Calculated properties

| compound | symmetry | case | functional | remark | result | experimental value |
|---|---|---|---|---|---|---|
| Mg2Cd3ZnS6 | P2/m, #10 | - | r2SCAN meta-GGA | - | ρ 4.622 g/cc; nearest-neighbor distance averaged over all atoms 2.542 Å; a-axis lattice constant 6.574 Å; cell length b 3.780 Å; cell parameter along the c axis 9.304 Å; conventional unit cell angle β 90.48 ° | - |
| Mn3GeTe4 | I-42m, #121 | - | PET-OMat-S (machine-learned potential) | not the ground state | formation energy -0.04 eV per atom | - |
| HfIrSb | P-42m, #111 | - | PET-OMat-S (machine-learned potential) | - | formation energy -0.68 eV per atom | - |
| In6GaN6Sb | R3m, #160 | - | r2SCAN meta-GGA | - | electronic DOS in a window of about ±0.4 eV centered on the Fermi energy 0.109 states/eV per atom | - |
| Ag2NiSn | P4/nmm, #129 | - | DFT (PBEsol) | - | elastic stiffness c33 130.4 GPa; elastic stiffness c44 45.93 GPa; Hill-averaged Poisson ratio 0.381; polycrystalline longitudinal elastic wave velocity vl 3.988 km s⁻¹; polycrystalline transverse sound velocity 1.751 km s⁻¹; Debye temperature derived from elastic moduli 232.9 K | - |
| TaV2MoO6 | R3, #146 | +0.8% (0001) biaxial strain | PBEsol+U | doubtful: the cells may differ in a second way, such as a distortion that only some of them made, so their differences needn't come from the stated change | magnetic moment 0.50 μ_B/atom | - |
| RhIn3 | Pnma, #62 | - | HSE06 hybrid DFT | doubtful: it includes the strain energy of another functional's geometry | formation energy -0.44 eV per atom | - |
| WMo4Ni | P3m1, #156 | - | r2SCAN meta-GGA | - | calculated Eg 0.00 eV | - |
| MnAu5 | Cmmm, #65 | - | PBEsol+DMFT | - | highest long-lived on-site d-electron moment in the paramagnetic (PM) phase 3.897 Bohr magnetons; largest equal-time local magnetic moment of any d shell 3.975 Bohr magnetons | - |
| C5H5ClIN | P2_1/m, #11 | uniaxial [001] strain of -1.5% | HSE06+D3 | - | longest center-to-vertex distance in the N coordination polyhedron 1.047 Å | - |
| Fe3CoNi4 | P4/mmm, #123 | - | r2SCAN meta-GGA | - | magnetic moment 1.60 μ_B/atom | - |
| FeGaAl | I4mm, #107 | pressure: 6 GPa | PBE0 | - | calculated Eg 1.82 eV | - |
| SrCaPb2Se4 | Imma | - | r2SCAN meta-GGA | doubtful | electron effective mass m* 0.28 mₑ | - |
| C3Si | Pmma | - | r²SCANh | - | volume 8.0 Å³ per atom | - |
| Ba3CaAg4Se2Te2F4 | I4mm, #107 | +2.4% (001) biaxial strain | DFT (PBEsol) | - | strain energy Es 4.103 meV per atom; mean in-plane normal stress in the tension-positive convention 1.195 GPa | - |
| Ba2Sr2Zn | I4/mmm, #139 | uniaxial [100] strain of +2.25% | r2SCAN meta-GGA | - | volume 49.3 Å³ per atom | - |
| V2AuAl | I4/mmm | - | DFT (PBEsol) | - | volume 14.1 Å³ per atom | - |
| MgMnIrPt | F-43m | - | MACE-MPA-0 (machine-learned potential) | not the ground state | formation energy -0.42 eV per atom | - |
| TaV2Si6 | C222, #21 | +1.5% (001) biaxial strain | r2SCAN meta-GGA | - | volume 13.6 Å³ per atom | - |
| TiNbW2Al12 | Pmmm | - | r2SCAN meta-GGA | - | longest center-to-vertex distance in the Al coordination polyhedron 2.867 Å | - |
| CuAgSi4As6 | Cm, #8 | - | SevenNet-0 (machine-learned potential) | without LO-TO splitting | highest optical phonon frequency at Γ 340 cm-1 | - |
| Pd5AuCu8 | Amm2, #38 | pressure: 10 GPa | AM05 | - | calculated Eg 0.00 eV | - |
| α-Sn | Fd-3m | - | PET-OMat-S (machine-learned potential) | - | bulk modulus B 34 GPa | bulk modulus 43 GPa (diamond cubic (alpha)) |
| β-Al2TiO5 | Cmcm, #63 | - | DFT (PBEsol) | - | calculated Eg 2.98 eV | - |
| D022 VAl3 | I4/mmm | +1.2% shear strain between [100] and [001] | HSEsol | - | electronic DOS in a window of about ±0.2 eV centered on the Fermi energy 0.117 states/eV per atom | - |
| BaAl2In2O7 | P6_3/m, #176 | pressure: 4.5 GPa | MACE-MPA-0 (machine-learned potential) | - | GH 57.69 GPa; modulus of elasticity (Hill average) 152.4 GPa; elastic stiffness c11 212.4 GPa; elastic stiffness c12 108.1 GPa; elastic stiffness c13 95.06 GPa; elastic stiffness c33 254.2 GPa | - |
| TiPt4Cu | F-43m, #216 | - | MACE-MPA-0 (machine-learned potential) | - | lowest Γ-point phonon frequency excluding acoustic modes (imaginary reported as negative) -56.48 cm-1 | - |
| ω-Ti | - | uniaxial [0001] strain of -0.5% | optB88-vdW | - | calculated Eg 0.00 eV | unstrained Ti (P63/mmc): band gap 0 eV (a metal, no gap) |
| CaAgTeF | P4/nmm, #129 | - | HSE06 hybrid DFT | - | volume 21.0 Å³ per atom | - |
| Ti7Sn4 | R-3m | - | MACE-MPA-0 (machine-learned potential) | - | formation energy -0.32 eV per atom | - |
| C8H16N2O8S2 | P-1, #2 | - | r2SCAN meta-GGA | - | calculated Eg 3.68 eV | - |
| CuBiTe2 | I-42d, #122 | - | AK13 | - | calculated Eg 0.68 eV | - |